Within DFT-r2SCAN, Cu₄Au₂O₇ in C2, no. 5 is found to have a shear modulus of 23 GPa and a Young's modulus of 65 GPa.
Within DFT-r2SCAN, CoBe5 in P-3m1 is found to have a volume of 8 Å³ per atom.
InVCl2F2 in P4/mmm was studied in r2SCAN+U, where its formation energy equals -2.1 eV per atom.
TlNi₂Se₂ in I4/mmm, no. 139 was studied in DFT-r2SCAN, where its net magnetic moment equals 0.0 μB per atom.
Ac₂MnPtO₆ in P2₁/c, no. 14 was studied in r2SCAN+U, where its calculated band gap equals 2.0 eV.
LiBF₄ in Cmcm, no. 63 was studied in DFT-HSE06, where its calculated least direct gap equals 11.58 eV.
rock-salt PbTe in Fm-3m, no. 225 was studied in AFQMC on cohesion (against r2SCAN), where its correction by AFQMC to the cohesive energy equals 0.21 eV per atom.
Within r2SCAN+rVV10, Ca4Pb3Te2I10 in P-3m1 is found to have a net magnetic moment of 0.0 μB per atom.
Within DFT-r2SCAN, LiMnSe2 in I-42d is found to have a density of 3.83 g/cm³, an energy above competing phases of 117 meV/atom, a cohesive energy of 3.37 eV/atom and a states at Fermi level of 0.37 per eV per atom.
SrLa2Au3Te3 in P-62m was studied in DFT-PBE, where its volume equals 30 Å³ per atom.
LiSbF₄ in I4₁/a, no. 88 was studied in r2SCAN+rVV10, where its density equals 4.63 g/cm³, its energy above competing phases equals 91 meV/atom and its cohesive energy equals 3.99 eV/atom.
Within r2SCAN+U, Sr₂NiPtO₆ in C2/m, no. 12 (remark: the magnetic order is undecided) is found to have a net magnetic moment of 0.0 μB per atom.
Within DFT-r2SCAN, BOBr in I4/m, no. 87 is found to have a volume of 22 Å³ per atom.
BaMgAsH in Pmn2₁, no. 31 was studied in DFT-r2SCAN, where its net magnetic moment equals 0.0 μB per atom.
NaTlPbO₂ in P2₁/m, no. 11 was studied in r2SCAN+rVV10, where its bulk modulus equals 36 GPa.
PdTe₂ in P-3m1, no. 164 was studied in DFT-r2SCAN, where its bulk modulus equals 53 GPa. Measurements on PdTe2 (P-3m1) find a bulk modulus of 62.9 GPa (trigonal layered CdI2-type, powder, 300 K, high-pressure XRD).
Within DFT-r2SCAN, Ta₄Co₅Si₃ in Amm2, no. 38 is found to have a volume of 13 Å³ per atom.
Within r2SCAN+rVV10, HgBrCl in Pnma is found to have a volume of 29 Å³ per atom.
Within DFT-r2SCAN, LaZnPb in P6₃/mmc, no. 194 is found to have a shear modulus of 40 GPa and a Young's modulus of 97 GPa.
Cs₂Mn₃Te₄ in Ibam, no. 72 (compare: mixture) was studied in DFT-PBE, where its volume in PBE equals 35.41 Å³ per atom, its formation energy in PBE equals -0.589 eV per atom and its largest moment on an atom in PBE equals 4.08 μB. In the lab, it shows a volume of 35.18 Å³/atom (108 K, diffraction).
Within DFT-HSE06, ZrGeO4 in I41/a is found to have a calculated least direct gap of 5.98 eV, a density of 6.07 g/cm³ and an energy above competing phases of -15 meV/atom.
Within DFT-r2SCAN, orthorhombic NaTaO₃ in Pnma, no. 62 is found to have a volume of 12 Å³ per atom. Experimentally, it has a volume of 12.54 Å³/atom (diffraction).
HgO in Cmcm, no. 63 was studied in DFT-HSE06, where its calculated band gap equals 2.8 eV. As measured, HgO (montroydite, Pnma) has a band gap of 1.9 eV.
rhombohedral YOCl was studied in QSGW, where its calculated band gap equals 8.0 eV.
Within optB86b-vdW, PNH₃I₃ in P1, no. 1 is found to have a volume of 24 Å³ per atom.
Within GW (G₀W₀@HSE06), beta-SrNH (start: HSE06) is found to have a calculated band gap of 4.0 eV.
La₂I₃ in R-3m, no. 166 was studied in DFT-PBE, where its formation energy equals -1.2 eV per atom.
Nb₂RhC in P6₃/mmc, no. 194 was studied in DFT-r2SCAN, where its formation energy equals -0.5 eV per atom.
Within DFT-r2SCAN, Mn₅CuAu₃ in Amm2, no. 38 is found to have a largest atomic moment of 3.99 μB, a magnetisation of 0.00 T, a size of the spin polarisation at Fermi level of 0.0 % and a lead of parallel spins over the best other order of -306 meV per magnetic atom.
Na3B2Cl9 in P-1 was studied in r2SCAN+rVV10, where its formation energy equals -1.6 eV per atom.
Within r2SCAN+rVV10, Th₂SbN₂ in I4/mmm, no. 139 is found to have a net magnetic moment of 0.0 μB per atom.
Within DFT-HSE06, Y₂Se₃ in C2/m, no. 12 is found to have a volume of 29 Å³ per atom.